## C1 Ru1 Ti1 W1 (#187)
WC results
remark: doubtful: it includes the strain energy of another functional's geometry
energy of formation: -0.38 eV/atom

## Ag2 Al1 Sc1 (#225)
GGA-PBEsol results
lattice constant a: 6.511 Å
density: 6.922 g/cm³
mean distance to the nearest neighbour: 2.819 Å
expt.: a = 6.564 Å (diffraction)